Q: What does r2SCAN+U give for Ba3FeTa2O9 [P-3m1]?
A: The volume per atom is 14 Å³/atom.

Task: estimate the r2SCAN+D4 result for As₄S₇ [P-1].
Answer: volume per atom 28 Å³/atom

Task: estimate the r²SCAN result for AgBPO₂F₅ [P1].
Answer: volume per atom 15 Å³/atom

Task: estimate the r²SCAN result for CsSnF₅ [C2/m].
Answer: volume per atom 18 Å³/atom

Q: What does r²SCAN give for η-Mo₃Mn₃C?
A: The volume per atom is 13 Å³/atom.

Task: estimate the HSE06 result for scandium tantalate [I-4m2].
Answer: volume per atom 13 Å³/atom

Task: estimate the r²SCAN result for Ti₃O [R-3m].
Answer: volume per atom 13 Å³/atom
Experimentally, Ti3O (P-31c) has a volume of 13.72 Å³/atom (diffraction).

Q: What does PBE give for Th₂NiTe [Pnma]?
A: The volume per atom is 26 Å³/atom.